Simulation summary

Within DFT (r2SCAN), Hf5Ir3 in No. 193 is found to have a magnetic moment per atom of 0.00 μ_B/atom.
Within optB86b-vdW, silicon monosulfide in No. 62 is found to have a magnetic moment per atom of 0.00 μ_B/atom.
Ag26F27Li in No. 225 was studied in DFT (r2SCAN), where its magnetic moment per atom equals 0.00 μ_B/atom.
Br2CdCl2Tl2 in No. 139 was studied in r²SCAN+rVV10, where its magnetic moment per atom equals 0.00 μ_B/atom.
As32Be16CSi15 in No. 82 was studied in r²SCANh, where its magnetic moment per atom equals 0.00 μ_B/atom.
In the lab, Mn2CoGe (F-43m) shows a saturation moment per atom of 0.7475 μB (polycrystal, 5 K, SQUID). Mn2CoGe in Imm2 was studied in DFT (r2SCAN), where its magnetic moment per atom equals 0.00 μ_B/atom.
As2Rb2Si in No. 72 was studied in DFT (r2SCAN), where its magnetic moment per atom equals 0.00 μ_B/atom.
CaPd3Si2 in No. 74 was studied in DFT (r2SCAN), where its magnetic moment per atom equals 0.00 μ_B/atom.